formula, space group, case, lab value, method, remark, EA [eV]
(010) AlNaK2As2 surface, Ibam, 22.7 Å thick film, -, LDA, -, 1.46
CdZnTe2, I-42d, "(110) surface, 4.4 Å film", -, PBE, -, 3.17
marcasite FeS2, Pnnm, "(001) surface, 6.8 Å film", -, HSE06, "doubtful: the k-mesh, or the interpolation on it, may be too coarse", 4.21
Sb2Se3, Pnma, "ultrathin sheet, number of layers: 2", Sb2Se3 (Pnma): electron affinity = 4.15 eV, PBE+D4, -, 4.22
orthorhombic tridymite (SiO2), C2221, "(110) facet, 13.2 Å thick film", SiO2 (phase not stated): electron affinity = 0.9 eV, HSE06@PBE, -, 4.35
(010) orthorhombic CaF2 surface, -, 8.9 Å thick film, -, LDA, -, 0.76
CdCl2-type CoCl2, -, "ultrathin sheet, number of layers: 4", -, rVV10, -, 6.08
(11-20) wurtzite ZnS surface, P63mc, 5.8 Å thick film, "ZnS (zincblende, F-43m): electron affinity = 3.9 eV", vdW-DF2, -, 4.08
ThSiO4, I41/amd, "(110) surface, 7.6 Å film", -, HSE06, -, 2.38
C, -, "substitutional O (OC) in a sheet, 1/32 substitution", -, HSE06, -, 3.48
MgZnO2, P4/mmm, "(110) surface, 8.5 Å film", -, PBEsol, -, 3.28
MgS2, R-3m, "(11-20) surface, 3.9 Å film", -, rVV10, -, 4.01
BiSbSeTe2, P21/m, "sheet, 2 layers", -, r2SCAN+rVV10, -, 4.44
ZnSe, -, "film, in (110) orientation,, ~8 Å thick, outermost Se replaced by O", -, revPBE, -, 4.64
(110) HgCdTe2 surface, Pmc21, 4.0 Å thick film, -, PBEsol, -, 3.88
HfO2, -, "film, in (100) orientation,, ~9 Å thick", -, revTPSS, -, 1.60
α-GeSe, -, "ultrathin sheet, number of layers: 4", GeSe (Pnma): electron affinity = 4.27 eV (ionisation energy less the band gap), r2SCAN+rVV10, -, 3.73
Pb4TeSe3, -, ultrathin sheet, -, r²SCAN, doubtful, 3.22
(11-20) Ga2PAs surface, R3m, 5.8 Å thick film, -, LDA, -, 5.20
(11-20) GeSi3 surface, R3m, "slab thickness 5.8 Å, H-passivated", -, PBEsol, -, 3.37
Bi2Sb4Te9, C2/m, "sheet, 2 layers", -, LDA, -, 4.61
Mg6S3Te2Se, P31m, "(10-10) surface, 12.8 Å film", -, HSE06@PBE, -, 3.15
(100) ZrO2 surface, P42/nmc, 7.2 Å thick film, ZrO2 (phase not stated): electron affinity = 2.4 eV, PW91, -, 2.40
(11-20) ScInNP surface, R3m, 3.8 Å thick film, -, PBE, -, 3.48
(001) pyrite-type GeO2 surface, -, 9.5 Å thick film, -, LDA, -, 5.93
(11-20) rhombohedral AlBiO3 surface, -, 5.4 Å thick film, -, HSE06@PBE, -, 1.88
(110) KRbCl2 surface, P4/mmm, 9.8 Å thick film, -, PBE, -, 1.32
W2Se3S, Cm, "sheet, 2 layers", -, HSE06@PBE, doubtful, 3.35
WSSe, R3m, "ultrathin sheet, number of layers: 2", -, MS2, doubtful, 4.64
SnGe, F-43m, "(110) surface, 8.6 Å film, hydrogen-capped", -, PBE, -, 4.02
3R-WS2, R3m, "ultrathin sheet, number of layers: 3", -, PBE0@PBE, doubtful, 3.28
BiSbS3, -, ultrathin sheet, -, LAK, -, 4.82